Computed values

* Al2FeRu (space group P4/mmm, no. 123), at 2 GPa: SevenNet-0 (machine-learned potential) volume per atom 13 Å³ per atom
* LaHfNO2 (space group I212121): SevenNet-l3i5 (machine-learned potential) volume per atom 14 Å³ per atom
* B2 CuZr: r2SCAN meta-GGA volume per atom 17 Å³ per atom
* Re2SSe3 (space group P3m1, no. 156): PBE+D3(BJ) volume per atom 18 Å³ per atom
* Al3Ta2 (space group P4/m, no. 83): PET-OMat-S (machine-learned potential) volume per atom 16 Å³ per atom
* 14H-CSi, -1.5% biaxial strain in the (10-10) plane: DFT (PBEsol) volume per atom 10 Å³ per atom [observed: unstrained CSi (P3m1): volume 10.35 Å³/atom (diffraction)]
* Na2O3S3Ta2 (space group R3, no. 146): SevenNet-l3i5 (machine-learned potential) volume per atom 17 Å³ per atom
* β-quartz GeO2: r2SCAN meta-GGA volume per atom 17 Å³ per atom [observed: GeO2 (P42/mnm): volume 9.23 Å³/atom (diffraction)]
* AuCu3-type Ga3Sc: DFT (PBE) volume per atom 17 Å³ per atom [observed: volume 17.17 Å³/atom (diffraction)]
* Ge4O16Si2SnZr (space group Cm, no. 8), -0.8% uniaxial strain along [001]: rigid-ion Morse (force field) volume per atom 10 Å³ per atom
* beta-Ga2O3 (space group C2/m, no. 12), +2% biaxial strain in the (100) plane: GFN1-xTB (tight binding) volume per atom 11 Å³ per atom [observed: unstrained Ga2O3 (C2/m): volume 10.44 Å³/atom (273 K, diffraction)]
* Co6NbW (space group P-6m2, no. 187), at 20 GPa: DFT (PBE) volume per atom 11 Å³ per atom